With DFT-HSE06, we obtain for RuPS (P21/c) a calculated smallest valence-to-conduction band separation at the same k-point of 1.84 eV and a calculated electronic band gap E<sub>g</sub> with SOC included of 1.25 eV.
With DFT-HSE06, we obtain for Na3SbSe3 (P213) a calculated smallest valence-to-conduction band separation at the same k-point of 2.79 eV.
With DFT-HSE06, we obtain for CsTmCdTe<sub>3</sub> (No. 63) (remark: 4f levels left out) a calculated smallest valence-to-conduction band separation at the same k-point of 2.27 eV and a calculated electronic band gap E<sub>g</sub> with SOC included of 1.94 eV. In experiments on it, the band gap is 2.01 eV (orthorhombic).
Calculations on AgCuHgSnSe<sub>4</sub> (No. 82) with DFT-HSE06 yield a calculated smallest valence-to-conduction band separation at the same k-point of 0.27 eV and a calculated electronic band gap E<sub>g</sub> with SOC included of 0.17 eV.
Calculations on KLiO (P4/nmm) with DFT-HSE06 yield a calculated smallest valence-to-conduction band separation at the same k-point of 5.10 eV.
Calculations on BaAgScTe<sub>3</sub> (No. 63) with DFT-HSE06 yield a calculated smallest valence-to-conduction band separation at the same k-point of 1.40 eV and a calculated electronic band gap E<sub>g</sub> with SOC included of 0.84 eV.
Calculations on Ti<sub>3</sub>SnO<sub>8</sub> (No. 65) with DFT-HSE06 yield a calculated smallest valence-to-conduction band separation at the same k-point of 3.36 eV.
Calculations on Mg<sub>2</sub>Al<sub>2</sub>S<sub>5</sub> (No. 164) with DFT-HSE06 yield a calculated smallest valence-to-conduction band separation at the same k-point of 3.20 eV.
Calculations on Tl<sub>3</sub>PO<sub>4</sub> (No. 173) with DFT-HSE06 yield a calculated smallest valence-to-conduction band separation at the same k-point of 3.76 eV and a crystallographic density D<sub>x</sub> of 6.76 g/cm³.
Calculations on inverse spinel LiAl<sub>5</sub>O<sub>8</sub> with DFT-HSE06 yield a calculated smallest valence-to-conduction band separation at the same k-point of 7.49 eV, a crystallographic density D<sub>x</sub> of 3.64 g/cm³ and an energy relative to competing phases of -22 meV/atom. As measured, it has a density of 3.61 g/cm³ (zeta alumina, cubic).
Calculations on Sb<sub>4</sub>Te<sub>3</sub>Se<sub>3</sub> (No. 8) with DFT-HSE06 yield a calculated smallest valence-to-conduction band separation at the same k-point of 0.35 eV and a calculated electronic band gap E<sub>g</sub> with SOC included of 0.10 eV. Measurements on Sb2Se1.5Te1.5 (alloy) find an optical gap of 0.09 eV (optical properties).
With DFT-HSE06, we obtain for Sr<sub>2</sub>Hf<sub>3</sub>O<sub>8</sub> (No. 12) a calculated smallest valence-to-conduction band separation at the same k-point of 6.17 eV.
Calculations on Sr4RhO6 (R-3c) with DFT-HSE06 yield a calculated smallest valence-to-conduction band separation at the same k-point of 1.47 eV.
Calculations on chalcopyrite CuGaSe<sub>2</sub> (No. 122) with DFT-HSE06 yield a calculated smallest valence-to-conduction band separation at the same k-point of 1.36 eV and a crystallographic density D<sub>x</sub> of 5.45 g/cm³. Experimentally, it has a band gap of 1.68 eV (bulk) and a density of 5.56 g/cm³ (chalcopyrite).
Calculations on CaLa<sub>2</sub>SnO<sub>6</sub> (No. 148) with DFT-HSE06 yield a calculated smallest valence-to-conduction band separation at the same k-point of 6.11 eV.
With DFT-HSE06, we obtain for BiAl(BO3)2 (C2) a calculated smallest valence-to-conduction band separation at the same k-point of 5.92 eV, a calculated electronic band gap E<sub>g</sub> with SOC included of 5.22 eV, a crystallographic density D<sub>x</sub> of 4.07 g/cm³ and an energy relative to competing phases of 8 meV/atom.
Calculations on CdZnS<sub>2</sub> (No. 115) with DFT-HSE06 yield a calculated smallest valence-to-conduction band separation at the same k-point of 2.54 eV.
Calculations on NaScS<sub>2</sub> (No. 194) (without spin polarization) with DFT-r2SCAN yield a calculated smallest valence-to-conduction band separation at the same k-point of 2.69 eV.
With DFT-HSE06, we obtain for BiSnTe<sub>3</sub> (No. 162) a calculated smallest valence-to-conduction band separation at the same k-point of 0.46 eV and a calculated electronic band gap E<sub>g</sub> with SOC included of 0.17 eV.
Calculations on rhombohedral Sb<sub>2</sub>Se<sub>3</sub> with DFT-HSE06 yield a calculated smallest valence-to-conduction band separation at the same k-point of 0.16 eV. Experimentally, Sb2Se3 (Pnma) has a smallest direct gap of 1.22 eV.
Calculations on gamma-CuBr with DFT-HSE06 yield a calculated smallest valence-to-conduction band separation at the same k-point of 2.16 eV, a calculated electronic band gap E<sub>g</sub> with SOC included of 2.10 eV, a crystallographic density D<sub>x</sub> of 5.05 g/cm³ and an energy relative to competing phases of -114 meV/atom. Experiment gives it a band gap of 3.08 eV, an optical gap of 2.97 eV (the lowest exciton, extrapolated to 0 K) and a density of 5.132 g/cm³ (γ, 289 K, pycnometry).
Calculations on In<sub>4</sub>As<sub>3</sub>P (No. 215) with DFT-HSE06 yield a calculated smallest valence-to-conduction band separation at the same k-point of 0.65 eV and a calculated electronic band gap E<sub>g</sub> with SOC included of 0.55 eV.
With r²SCAN+rVV10, we obtain for Mg3HgSe4 (P-43m) a calculated smallest valence-to-conduction band separation at the same k-point of 1.84 eV.
With DFT-HSE06, we obtain for alpha-NaFeO2-type KBiS<sub>2</sub> a calculated smallest valence-to-conduction band separation at the same k-point of 2.46 eV. Experiment gives KBiS2 (alloy, Fm-3m) a band gap of 1.23 eV (diffuse reflectance).